{"compound": "Y2Rh4AlGa3", "space_group": "Amm2", "method": "GGA-PBEsol", "B0 [GPa]": 131}
{"compound": "RuGa2", "space_group": "Fddd", "system": "under an applied pressure of 3 GPa", "method": "PET-MAD-S 1.6 (machine-learned potential)", "atomic volume [Å³ per atom]": 13.7}
{"compound": "Mg3Cu2In", "space_group": "P4/mmm", "system": "(001) in-plane biaxial strain of +1.5%", "method": "HSE12", "atomic volume [Å³ per atom]": 18.4}
{"compound": "MgHgS2", "space_group": "P-4m2", "method": "GLLB-SC", "CBM effective mass [m_e]": 0.21}
{"compound": "Al4NAs2P", "space_group": "P3m1", "method": "r²SCAN", "formation energy [eV per atom]": -0.60}
{"compound": "BaSrCaF6", "space_group": "Imm2", "method": "TASK", "CBM effective mass [m_e]": 2.13}
{"compound": "TaPt4", "space_group": "I4/m", "method": "HSE", "calculated band gap [eV]": 0.00}
{"compound": "AlBP2", "space_group": "R3m", "system": "under an applied pressure of 6 GPa", "method": "HSE", "calculated band gap [eV]": 1.12}
{"compound": "PbZn4SeTe4", "space_group": "R3m", "method": "GGA-PBEsol", "remark": "doubtful", "mean clamped-ion dielectric constant": 9.768, "n_avg (long-wavelength limit, mean over directions)": 3.125}
{"compound": "CsLaCdTe3", "space_group": "Cmcm", "method": "r2SCAN+SOC", "atomic volume [Å³ per atom]": 41.0, "observed": "volume 39.28 Å³/atom (293 K, diffraction)"}
{"compound": "Cu2SiSTeSe", "space_group": "P21", "method": "PET-MAD-S 1.6 (machine-learned potential)", "atomic volume [Å³ per atom]": 21.1}
{"compound": "LiNiBr4", "space_group": "I-4", "method": "r2SCAN+rVV10", "remark": "not the ground state; doubtful: it relaxed to a cell whose proportions differ from the given one's by over 8%", "mh* (harmonic average over directions) [m_e]": 1.046, "maximum local spin moment [μ_B]": 1.706}
{"compound": "MgZn5S4Se2", "space_group": "P3m1", "method": "DFT-LDA", "remark": "doubtful: it includes the strain energy of another functional's geometry", "formation energy [eV per atom]": -0.88}
{"compound": "RbC2O2", "space_group": "C2/m", "method": "GGA-PBEsol", "lattice parameter a [Å]": 11.11, "b lattice parameter [Å]": 6.872, "c [Å]": 4.375, "mass density [g/cc]": 2.813, "average nearest-neighbor distance [Å]": 1.570, "∠(a, c) of the conventional cell [°]": 90.35, "observed": "a = 10.791, b = 6.849, c = 4.452 Å (295 K, X-ray powder diffraction, on the paper's own axes)"}
{"compound": "Ga2AlNAs2", "space_group": "I-4m2", "system": "at 10 GPa", "method": "SOGGA11", "atomic volume [Å³ per atom]": 16.9}
{"compound": "CsVBr6", "space_group": "C2/m", "method": "GGA-PBEsol", "mass density [g/cc]": 4.099, "average nearest-neighbor distance [Å]": 2.572, "lattice parameter a [Å]": 10.65, "b lattice parameter [Å]": 7.135, "c [Å]": 8.720, "∠(a, c) of the conventional cell [°]": 125.8}
{"compound": "HfNbCSi", "space_group": "Pmn21", "method": "GGA-PBEsol", "density of states N(E) averaged over approximately EF ± 0.2 eV [states/eV per atom]": 0.507, "G_VRH [GPa]": 80.48, "Young's modulus (Voigt–Reuss–Hill average) [GPa]": 205.1, "isotropic Poisson ratio (VRH)": 0.274, "longitudinal sound velocity vl (polycrystalline) [km/s]": 5.428, "transverse wave speed cT in a polycrystalline solid [km/s]": 3.028}
{"compound": "VGaCo2", "space_group": "P4/mmm", "method": "r2SCAN-L", "atomic volume [Å³ per atom]": 11.8, "observed": "VGaCo2 (Fm-3m): volume 12.08 Å³/atom (diffraction)"}
{"compound": "Al4SbAsBi2", "space_group": "I-4", "method": "r²SCAN", "formation energy [eV per atom]": -0.21}
{"compound": "chalcopyrite-type zinc tin antimonide", "system": "(001) in-plane biaxial strain of +3.6%", "method": "AM05", "atomic volume [Å³ per atom]": 32.4}
{"compound": "Mg3CdS3Se", "space_group": "Cm", "method": "r2SCAN+SOC", "calculated Eg^dir [eV]": 2.877}
{"compound": "Rb2SiP2", "space_group": "Ibam", "method": "r2SCAN+D3(BJ)", "static dielectric constant": 8.5}
{"compound": "Li2Ni3Si", "space_group": "R-3m", "method": "HSE", "C33 [GPa]": 224.3, "C44 [GPa]": 60.08, "isotropic Poisson ratio (VRH)": 0.275, "longitudinal sound velocity vl (polycrystalline) [km/s]": 6.287, "transverse wave speed cT in a polycrystalline solid [km/s]": 3.504, "θD from elastic constants [K]": 505.1}
{"compound": "hafnium silicate (HfSiO4)", "space_group": "I41/amd", "system": "(100) plane strained biaxially by +2%, remaining dimensions unchanged", "method": "PET-MAD-S 1.6 (machine-learned potential)", "energy difference ΔE with respect to the unstrained lattice [meV per atom]": 15.64, "direction-averaged in-plane stress σip (positive for tension) [GPa]": 11.12}